Calculated properties

The Si(Bi) defect in a sheet of bismuth tellurium iodide (in-plane strain εxx = εyy = +0.75%, 8.33% Si) was studied in GGA-PBE, where its height between the outermost atoms equals 3.734 Å, its mean distance from the doped site to its 6 nearest neighbours equals 2.952 Å and its change in area per atom equals 0.000 %.
The (1 1 0) face of zircon-type bismuth vanadium tetraoxide (7.8 Å thick) was studied in GGA-PBE, where its surface energy equals 0.48 J/m².
Cs₂LiSbI₄Br₂ [Pm, no. 6] was studied in GGA-PBEsol (remark: doubtful: it includes the strain energy of another functional's geometry), where its energy of formation equals -1.24 eV per atom.
The (1 0 0) face of lithium metagermanate [Cmc2₁, no. 36] (4.8 Å thick) was studied in WC, where its ionization potential equals 5.90 eV.
Within DFT-LDA, Cd₄HgSTe₄ [Imm2, no. 44] is found to have an energy of formation of -0.35 eV per atom.
yttrium sesquioxide [R3̄c, no. 167] was studied in LDA (VWN), where its computed band gap equals 4.34 eV. As measured, Y2O3 (cubic bixbyite, Ia-3) has an optical gap of 5.71 eV (powder, diffuse reflectance).
Within GGA-PBEsol, the (001) surface of orthorhombic PtSi [Pnma] (11.8 Å film) is found to have a mean distance to the nearest neighbour of 2.403 Å, a distance between the film's outermost nuclei of 10.81 Å and a shortest distance between two atoms of 2.365 Å.
The Sb(Cd) defect in ordered Mg₀.₅Cd₀.₅Cl₂ [C2/m, no. 12] (1 out of 6) was studied in PBE+D3, where its net spin moment of the cell equals 1 μB and its largest spin moment on one atom equals 0.689 μB.
The (0 1 0) face of SnGe₂Te₃ [Cm, no. 8] (4.2 Å thick) was studied in GGA-PBEsol, where its surface energy equals 0.27 J/m².
The (001) surface of Cu2Sb [P4/nmm] (12.3 Å film) was studied in GGA-PBE, where its mean distance to the nearest neighbour equals 2.615 Å, its distance between the film's outermost nuclei equals 10.08 Å and its shortest distance between two atoms equals 2.534 Å.
Within PBE+D3(BJ), the Sb(Sn) defect in VSnS₄ [P2/m, no. 10] (1 out of 4) (remark: not the ground state) is found to have a density of states within about 0.4 eV of the Fermi level of 0.494 states/eV per atom, a net spin moment of the cell of 0.008 μB and a largest spin moment on one atom of 0.850 μB.
Sb substituting for Sn in PbSnSe2 [R-3m] (1 in 7) was studied in GGA-PBE (remark: doubtful), where its substitution energy equals 0.61 eV.